Computed values

According to DFT-PBEsol, Na2PbI4 [Cmmm] has a Debye temperature (elastic) of 115.8 K.

According to DFT-HSE06, AuIn₂ [Fm3̄m, cubic] (uniaxially strained by -0.8% along [111]) has a calculated band-gap energy of 0.00 eV. In the lab, unstrained AuIn2 (Fm-3m) shows a band gap of 0 eV (a metal, no gap).

At the PET-OMAD-S (machine-learned potential) level, rhombohedral BaBiO₃ [R3̄, rhombohedral] (applied [11̄00]–[0001] shear of +2.25%) (remark: doubtful: the cells may differ in a second way, such as a distortion that only some of them made, so their differences needn't come from the stated change) shows a strain-induced change in total energy of 0.198 meV/atom and a shear stress τ of 0.908 GPa.

According to DFT-PBEsol, ThTeF2 [Pmmn] (remark: without LO-TO splitting) has a highest Γ-point phonon frequency of 384 cm⁻¹.

According to DD-RSH-CAM, Rb₂LiYF₆ [Fm3̄m, cubic] has a calculated band-gap energy of 13.21 eV.

According to DFT-r2SCAN, SnCd₄S₂Te₃ [R3m, rhombohedral] has a conduction-band effective mass of 0.20 m0.

At the DFT-HSE06 level, PbSi5 [C2/m] (-1.2% biaxial strain in the (001) plane) shows a calculated Eg^dir of 0.475 eV, a strain-induced change in total energy of 3.771 meV/atom and a ⟨σ∥⟩ (tension positive) of -2.238 GPa.

According to BEEF-vdW, SrMg₇O₈ [P3m1, trigonal] (remark: doubtful) has a direction-averaged hole mass mh (harmonic mean) of 7.188 m0.

According to SG4, HfZnAl₂ [P4/mmm, tetragonal] has an average volume per atom of 16.2 Å3/atom.

At the DFT-PBEsol level, CaMnRhP₂ [I4̄m2, tetragonal] (remark: doubtful: it relaxed to a cell whose proportions differ from the given one's by over 8%) shows an average volume per atom of 14.9 Å3/atom.

According to DFT-PBEsol, In4BSb5 [R3m] (remark: without LO-TO splitting) has a highest Γ-point phonon frequency of 511 cm⁻¹.

According to DFT-PBEsol, CaMg₂Au₂ [I4/mmm, tetragonal] has a single-crystal elastic constant C33 of 116.9 GPa, a single-crystal elastic constant C44 of 18.74 GPa, a Drude plasma energy ħω_p averaged over directions of 6.066 eV, an in-plane Drude plasma frequency of 5.915 eV, a Drude plasma energy ħω_p along the c axis of 6.355 eV and a ρ × λ (directional average) of 11.98 10⁻¹⁶ Ω m².

At the v2-sregTM level, Heusler TaNi₂Al shows a density of states within about 0.2 eV of the Fermi energy of 0.571 states/eV per atom and an avg. Fermi velocity vF of 3.655 10⁵ m/s.

At the HISS level, SrCaZnTe3 [Cmcm] shows a calculated band-gap energy of 2.58 eV.

At the PET-OMat-S (machine-learned potential) level, Mn₃Si [Fm3̄m, cubic] (uniaxially strained by -3.6% along [001]) shows a lowest zone-centre optic mode frequency (negative when imaginary) of 227.1 cm⁻¹.

At the DFT-r2SCAN level, ordered Zn₀.₅Hg₀.₅Te [P3m1, trigonal] shows a calculated density of 6.778 g/cm3, a mean nearest-neighbor separation of 2.704 Å, a unit cell dimension a of 4.467 Å, a c lattice constant of 7.390 Å and an average nearest-neighbor distance at the 4-coordinate Zn site of 2.689 Å.

At the WC level, MgLaCuAu [R3m] shows a heat of formation of -0.45 eV/atom.

According to HISS, La₃Te₂S [P3̄m1, trigonal] (pressurized to 6 GPa) has a density of states within about 0.2 eV of the Fermi energy of 0.472 states/eV per atom.

According to DFT-r2SCAN, BaAs₃ [C2/m, monoclinic] (biaxial ε∥ = +1.6%, (001) plane) (remark: without LO-TO splitting) has a highest Γ-point phonon frequency of 248 cm⁻¹.

According to DFT-r2SCAN, Ti2ZnGa [I4/mmm] has a phonon resistivity ρph perpendicular to c at T = 300 K of 22.17 uOhm cm, an e-ph resistivity at 300 K (I ∥ c) of 53.77 uOhm cm, an electron-phonon coupling parameter of 0.347 and an electronic mean free path ℓ at 300 K of 4.515 nm.

According to optB88-vdW, Ba3CaTe4 [Cmmm] (remark: without LO-TO splitting) has a highest Γ-point phonon frequency of 161 cm⁻¹.

According to vdW-DF, ZrNb₂ReS₈ [P3m1, trigonal] (biaxial ε∥ = -1.6%, (0001) plane) (remark: doubtful: a missing or small moment may come from starting with too little spin, or none) has a magnetization M of 0.01 μ_B/atom.

At the DFT-r2SCAN level, Cr2WNi9 [P-3m1] shows an average volume per atom of 11.3 Å3/atom.

At the rVV10 level, CuAlCOCl₄ [P1̄, triclinic] (remark: without LO-TO splitting) shows a highest Γ-point phonon frequency of 2078 cm⁻¹.

According to DFT-r2SCAN, ZrCoGe [P4/nmm, tetragonal] has an average volume per atom of 15.6 Å3/atom.

At the DFT-PBEsol level, LuAlO₃ [P2₁/m, monoclinic] shows a lowest zone-centre optic mode frequency (negative when imaginary) of 79.04 cm⁻¹.

At the rVV10 level, W3Te4S2 [P1] shows an average volume per atom of 24.4 Å3/atom.

At the DFT-r2SCAN level, Ga₃AlPAs₃ [Pmm2, orthorhombic] (uniaxially strained by +1.5% along [010]) shows a unit cell dimension a of 3.975 Å, a b-axis lattice constant of 4.035 Å, a c lattice constant of 11.14 Å, a calculated density of 4.572 g/cm3, a mean nearest-neighbor separation of 2.428 Å and a shortest As nearest-neighbour distance of 2.446 Å.

At the DFT-HSE06 level, ScInS₂ [R3̄m, rhombohedral] (biaxial ε∥ = -1.5%, (0001) plane) shows a calculated Eg^dir of 2.054 eV, a strain-induced change in total energy of 3.848 meV/atom and a ⟨σ∥⟩ (tension positive) of -1.716 GPa.

At the HISS level, Li6YLuAs4 [C2/m] shows an average volume per atom of 17.1 Å3/atom.

According to r²SCAN+D3(BJ), AgGaGeO₄ [I4̄, tetragonal] has a relative permittivity εr (electronic contribution, averaged over directions) of 3.356 and a mean long-wavelength refractive index of 1.832.

At the DFT-PBEsol level, B₄AsN₃ [P4̄3m, cubic] shows a formation energy referenced to the F4̄3m phases of BN and BAs of 671.8 meV/atom.